| crystal | symmetry | system | theory | remark | volume [Å³ per atom] | expt. |
|---|---|---|---|---|---|---|
| CaMnFeP2 | I-4m2 | +1% biaxial strain in the (001) plane | PBE | - | 15.0 | - |
| Ti2NbN3 | Pmmn | - | r2SCAN | - | 9.9 | - |
| tetragonal BaFe2As2 | - | +1.2% biaxial strain in the (001) plane | MACE-MPA-0 (machine-learned potential) | - | 19.7 | unstrained BaFe2As2 (I4/mmm): volume 20.43 Å³/atom (293 K, diffraction) |
| 6H-SiC | P63mc | started as P63mc (form 2) | MACE-MPA-0 (machine-learned potential) | - | 10.6 | volume 10.36 Å³/atom (6-layer polytype, diffraction) |
| RbInZr2O6 | I-42m | at 4 GPa | LDA | - | 12.6 | - |
| Ba2ZrTiO6 | P4/mmm | - | r2SCAN | - | 13.8 | - |
| CuNiAs2O7 | P21 | - | PBE+U | - | 13.6 | - |
| HfVO4 | Pc | - | r2SCAN | - | 10.5 | - |
| Ti7C3N4 | I4mm | +3% biaxial strain in the (001) plane | r2SCAN | - | 10.2 | - |
| CuSnO2 | P4mm | - | PBE+D3(BJ) | doubtful | 15.5 | - |
| ordered Mg0.5Zn0.5Se0.25Te0.75 | Fmm2 | -1% uniaxial strain along [100] | r2SCAN | - | 29.2 | - |
| ordered Sn0.4375Ge0.1875Si0.375 | Pm | - | PBEsol | - | 26.4 | - |
| RuPt2Ni | P4/mmm | - | PET-OMAD-S (machine-learned potential) | - | 13.5 | - |
| ordered K0.5Li0.5TaO3 | Cmmm | - | PBE | - | 12.7 | - |
| beta-Si3N4 | P6_3/m | - | PET-OMat-S (machine-learned potential) | - | 10.6 | volume 10.40 Å³/atom (295 K, diffraction) |
| Au2In6Sn | P-3m1 | +2.4% biaxial strain in the (0001) plane | SevenNet-0 (machine-learned potential) | - | 27.4 | - |
| ordered GaSe0.5S0.5 | P-6m2 | P-6m2 order with 33% unlike pairs | PET-OMat-S+D3(BJ) (machine-learned potential) | - | 23.0 | - |
| CdZn5OTe5 | P3m1 | - | SevenNet-l3i5 (machine-learned potential) | - | 27.8 | - |
| InN | - | -0.75% biaxial strain in the (0001) plane | PET-OMAD-S (machine-learned potential) | - | 15.4 | unstrained InN (P63mc): volume 15.39 Å³/atom (diffraction) |
| InB5N6 | P-62m | - | PET-OMat-S+D3(BJ) (machine-learned potential) | - | 9.9 | - |
| 312 MAX phase Ti3C2Ge | - | +1.5% biaxial strain in the (0001) plane | r2SCAN | - | 12.5 | - |
| Au | Fm-3m | at 2 GPa | PBEsol | - | 16.8 | Au (Fm-3m) at ambient pressure: volume 16.96 Å³/atom (diffraction) |
| ordered Ta0.5Nb0.5WS4 | Pmm2 | +3% biaxial strain in the (010) plane | GFN1-xTB (tight binding) | - | 17.5 | - |
| Au3Ag3Sn2 | P-6m2 | - | PBE | - | 19.9 | - |